DFT results

compound & space group & theory & remark & mean atomic volume [Å³ per atom] & expt. \\
\hline
Bi2Ga2HfNi4Ti3 & C2 & HSE06 & - & 16.9 & - \\
AgGa5Mg4 & P4/mmm & SevenNet-0 (machine-learned potential) & - & 19.1 & - \\
BiTeY2 & R-3m & PBEsol & - & 29.3 & - \\
AlGaNb6 & Pm-3 & HSE06 & - & 17.1 & - \\
BiSSc2 & Pmmn & HSE06 & - & 22.4 & - \\
Ge2MoW & P-6m2 & PET-OMAD-S (machine-learned potential) & - & 15.5 & - \\
CaGeO3 & R-3 & r2SCAN & - & 11.7 & CaGeO3 (Pnma): volume 10.32 Å³/atom (diffraction) \\
Al3GaS2Se4 & P1 & PBEsol & doubtful: it relaxed to a cell whose proportions differ from the given one's by over 8% & 23.6 & - \\
AuCuPdSn4 & P2/m & PBEsol & - & 21.4 & - \\
O8SnTiZr2 & Pmma & rigid-ion Morse (force field) & - & 12.1 & - \\
CaYCuTe3 & P21/m & PBEsol & - & 28.1 & - \\
AsMgP & Pna2_1 & PBEsol & - & 25.0 & - \\